Computed values

As₂O₃ (arsenic(III) oxide) (Ima2) | DFT-PBE | volume per atom: 14.1 Å^3/atom [experiment: As2O3 (P21/c): volume 15.30 Å³/atom (diffraction)]